| Formula | Space group | System | Theory | Remark | Result | measured |
|---|---|---|---|---|---|---|
| tetragonal CaKCsH$_4$ | I4mm, No. 107 | - | DFT-PBEsol | - | formation enthalpy -0.35 eV per atom | - |
| orthorhombic CrVB$_2$ | Amm2, No. 38 | P = 10 GPa | AM05 | - | D(E) averaged from about 0.2 eV below to about 0.2 eV above E$_F$ 0.525 states/eV per atom; average v$_F$ 3.660 10⁵ m/s | - |
| orthorhombic HgRh$_2$Ca$_2$ | Immm, No. 71 | - | DFT (r2SCAN) | without LO-TO splitting | highest phonon wavenumber at q = 0 (without LO–TO splitting) 214 cm-1 | - |
| rhombohedral HfSeH$_2$ | R3m, No. 160 | - | hybrid DFT (HSE06) | - | average electron effective mass 0.30 m₀ | - |
| zircon-type HfSiO$_4$ | - | - | PBE0 | - | calculated energy gap 8.14 eV | HfSiO4 (amorphous): band gap 6.0 eV |
| tetragonal Li$_2$NaRbSe$_2$ | P4mm, No. 99 | - | PET-OMat-S (machine-learned potential) | without LO-TO splitting | highest phonon wavenumber at q = 0 (without LO–TO splitting) 381 cm-1 | - |
| KTlCu2Br2Cl2 | C2 | - | hybrid DFT (HSE06) | doubtful | excess enthalpy over a mechanical mixture of I222 KTlCu$_2$Cl$_4$ and I222 KTlCu$_2$Br$_4$ 3.621 meV atom⁻¹ | - |
| orthorhombic Pt | Cmcm, No. 63 | - | MEAM (force field) | doubtful | E − E$_{fcc}$ 22.32 meV atom⁻¹ | - |
| rhombohedral AuMo$_2$C | R-3m, No. 166 | - | MACE-MPA-0 (machine-learned potential) | - | V/N 13.9 A^3/atom | - |
| tetragonal BiAg$_3$S$_4$ | I-42m, No. 121 | - | DFT-PBEsol | - | C$_{33}$ 69.44 GPa; C$_{44}$ 17.40 GPa; Poisson's ratio (Voigt–Reuss–Hill average) 0.415; polycrystalline longitudinal elastic wave velocity v$_l$ 3.691 km s⁻¹; transverse acoustic velocity v$_T$ in polycrystalline form 1.406 km s⁻¹; Debye temperature (elastic) 164.7 K | - |
| tetragonal Al$_3$W$_2$ | P4/m, No. 83 | - | MS-B86bl | - | D(E) averaged from about 0.2 eV below to about 0.2 eV above E$_F$ 0.603 states/eV per atom | - |
| orthorhombic WLuO$_4$ | Cmmm, No. 65 | - | PET-OMat-S (machine-learned potential) | - | bulk elastic modulus 187 GPa | - |
| orthorhombic Cu$_2$LiCsBr$_4$ | I222, No. 23 | +1% strain applied along the [100] axis | DD-RSH-CAM | doubtful: the differences between the cells may be largely numerical noise or rounding | calculated E$_g$ (direct) 6.508 eV | - |
| FeB-type MnB | Pnma | +2% biaxial strain in the (100) plane, other dimensions held | DFT (r2SCAN) | - | total magnetic moment per atom 1.05 μB per atom | unstrained MnB (Pnma): saturation moment per atom 0.96 μB (0 K) |
| rhombohedral HfTeF$_2$ | R3m, No. 160 | - | DFT-PBEsol | doubtful | average electron effective mass 0.91 m₀ | - |
| tetragonal Al$_6$TaCu | P4/mmm, No. 123 | - | DFT-PBEsol | without LO-TO splitting | highest phonon wavenumber at q = 0 (without LO–TO splitting) 348 cm-1 | - |
| CdMn2NAs | Cmcm | - | DFT (r2SCAN) | doubtful: it relaxed to a cell whose proportions differ from the given one's by over 8% | V/N 15.8 A^3/atom | - |
| tetragonal In$_3$AgSb$_2$Te$_2$ | P-4m2, No. 115 | - | PET-OMAD-S+D3(BJ) (machine-learned potential) | - | Voigt–Reuss–Hill shear modulus 18.79 GPa; E$_{VRH}$ 49.84 GPa; C$_{11}$ 78.26 GPa; C$_{12}$ 26.74 GPa; C$_{13}$ 39.70 GPa; C$_{33}$ 61.25 GPa | - |
| tetragonal Rh$_2$CuYC | P4/mmm, No. 123 | - | hybrid DFT (HSE06) | - | calculated energy gap 0.00 eV | - |
| LiCa2NS | P4/mmm | - | LAK | - | average electron effective mass 0.42 m₀ | - |
| rhombohedral SnAg$_3$Ca$_2$ | R-3m, No. 166 | - | SevenNet-l3i5 (machine-learned potential) | - | V/N 23.7 A^3/atom | - |
| WC-type MoP | - | +0.5% (0001) biaxial strain | MS2 | - | V/N 14.5 A^3/atom | unstrained MoP (P-6m2): volume 14.35 Å³/atom (diffraction) |
| tetragonal ScYP$_2$ | P4/mmm, No. 123 | - | PET-OMAD-S (machine-learned potential) | - | Voigt–Reuss–Hill shear modulus 57.68 GPa; E$_{VRH}$ 142.3 GPa; highest Γ-point phonon frequency of the simulation cell 334.4 cm-1; excess enthalpy over a mechanical mixture of Fm-3m ScP and Fm-3m YP 50.69 meV atom⁻¹; Poisson's ratio (Voigt–Reuss–Hill average) 0.233; polycrystalline longitudinal elastic wave velocity v$_l$ 6.413 km s⁻¹ | - |
| orthorhombic Cu$_5$Au$_3$ | Cmmm, No. 65 | -1.2% (001) biaxial strain | DFT (r2SCAN) | - | calculated energy gap 0.00 eV | - |
| rhombohedral BeCs$_4$P$_2$ | R-3m, No. 166 | - | BEEF-vdW | without LO-TO splitting | highest phonon wavenumber at q = 0 (without LO–TO splitting) 823 cm-1 | - |
| rhombohedral AlGeS$_2$ | R-3m, No. 166 | same cell size and shape as AlSnS$_2$ | HISS | doubtful: the average over energy may be far from the value at the Fermi level itself, and can even change the other way | D(E) averaged from about 0.2 eV below to about 0.2 eV above E$_F$ 0.160 states/eV per atom | - |
| Au3Ge | Pm-3m | - | DFT-PBEsol | - | V/N 17.4 A^3/atom | - |
| rhombohedral NiF$_3$ | R-3c, No. 167 | - | hybrid DFT (HSE06) | - | total magnetic moment per atom 0.25 μB per atom | - |
| Nb7Cu | P4/mmm | on the lattice of Nb7Au | MACE-MPA-0 (machine-learned potential) | without LO-TO splitting | highest phonon wavenumber at q = 0 (without LO–TO splitting) 194 cm-1 | - |
| rhombohedral LaK$_2$RbBr$_6$ | R3, No. 146 | - | M05 | - | calculated E$_g$ (direct) 6.647 eV | - |
| GeSi10C | P3m1 | -3% biaxial strain in the (0001) plane | DFT-PBEsol | - | V/N 17.8 A^3/atom | - |
| AgNi7 | P4/mmm | - | DFT (r2SCAN) | doubtful: two programs disagree under PBEsol | unit-cell edge length c 14.15 Å | - |